Compound, Space group, System, experiment, Theory, Remark, Conduction band minimum below the vacuum level [eV]
cubic aluminium antimonide (AlSb), F4̄3m, "(110) surface plane, t_film = 13.1 Å", "electron affinity 3.6 eV ((110) face, photoelectric threshold minus the band gap)", optB86b-vdW, -, 4.33
rhombohedral InGaO₃, R3̄, "(0001) surface plane, t_film = 18.6 Å", -, PBE+D3, -, 4.09
rhombohedral ordered Ga₀.₂₅In₀.₇₅As, R3m, "(112̄0) surface plane, t_film = 4.3 Å", -, PBE, -, 3.64
Bi₂BrICl₄, -, 2D sheet, -, HSE06@PBE, doubtful, 3.94
boron nitride (BN), -, "substitutional Si on the B site in a sheet, 6.25% Si doping", -, LDA, -, 3.23
orthorhombic vanadium oxymonochloride (VOCl), Pmmn, "2D sheet, layer count 2", -, r²SCAN, -, 5.43
GeS, -, sheet, -, PBEsol, -, 3.47
monoclinic LiSbS₂, C2/c, "(001) surface plane, t_film = 5.5 Å", -, PBEsol, -, 4.06
HfSeS, Cm, "sheet, 2 layers", -, r2SCAN+D3(BJ), -, 5.04
tetragonal Al₃NAs₂, I4̄m2, "(100) surface plane, t_film = 9.4 Å", -, HSE06@PBE, -, 3.96
monoclinic rubidium fluorosulfite (RbSO₂F), P2₁/m, "(001) surface plane, t_film = 6.8 Å", -, PBE0@PBE, -, 0.91
bridgmanite (magnesium metasilicate), Pnma, "(100) surface plane, t_film = 7.4 Å", -, PBEsol, -, 3.10
orthorhombic AgLiS, Cmcm, "(100) surface plane, t_film = 6.8 Å", -, PBE0@PBE, -, 2.34
hexagonal diamond elemental silicon, -, "(112̄0) surface plane, hydrogen-terminated film, 3.8 Å thick", -, HSE06@PBE, -, 2.25
monoclinic In₆As₅Sb, Cm, "(010) surface plane, t_film = 19.6 Å", -, RPBE+D3, -, 4.23
rock-salt CsCl, Fm-3m, "(110) surface, 7.5 Å film", -, PBEsol, -, 1.42
wurtzite indium monoarsenide, -, "(112̄0) surface plane, t_film = 8.6 Å", "InAs (cubic, F-43m): electron affinity 4.9 eV", PBEsol, -, 4.04
InGaAlAs₃, -, "slab cut parallel to the (010) plane, t_film ≈ 10 Å, surface ∥ parent {100}_tet", -, PBE, -, 4.15
rock-salt rubidium fluoride, Fm3̄m, "(001) surface plane, t_film = 11.5 Å", -, r²SCAN, -, 0.36
orthorhombic hafnium(IV) silicate (HfSiO₄), Cmmm, "(010) surface plane, t_film = 13.0 Å", -, LDA, -, 6.11
magnesium titanium trioxide (MgTiO₃), -, "slab cut parallel to the (0001) plane, with a thickness of about 9 Å", -, PBEsol, -, 2.37
monoclinic ordered Al₀.₂₅Ga₀.₇₅As, Cm, "(010) surface plane, t_film = 4.0 Å", -, HSE06@PBE, -, 3.45
keatite (silicon(IV) oxide), -, "(001) surface plane, t_film = 4.6 Å", SiO2 (phase not stated): electron affinity 0.9 eV, PBEsol, -, 4.87
baddeleyite (zirconium(IV) oxide), -, "(010) surface plane, t_film = 7.8 Å", ZrO2 (phase not stated): electron affinity 2.07 eV, PBE, -, 0.96